How well do first-principles methods describe C13H23N3O3 (P1)?

### Volume
| source | value | notes |
|---|---|---|
| lab | 8.89 Å³/atom | 293 K, diffraction |
| r²SCAN+rVV10 | 8.21 Å³/atom | calculated |